| Compound | Space group | Case | Method | Computed E$_g$ [eV] | experiment |
|---|---|---|---|---|---|
| HfTiNbN3 | I4mm | +1% uniaxial strain along [110], other dimensions held | DFT (PBEsol) | 0.0 | - |
| HfTi3O8 | C222 | - | DFT (PBEsol) | 2.3 | - |
| ordered Cd$_{0.5}$Zn$_{0.5}$S$_{0.5}$Se$_{0.5}$ | P3m1 | on the lattice of HgZnSSe | DFT-LDA | 0.5 | Cd0.5Zn0.5S0.5Se0.5 (wurtzite, P63mc): band gap 2.45 eV (film, 300 K, optical transmission) |
| NbTaW2 | P4/mmm | - | MS2 | 0.0 | - |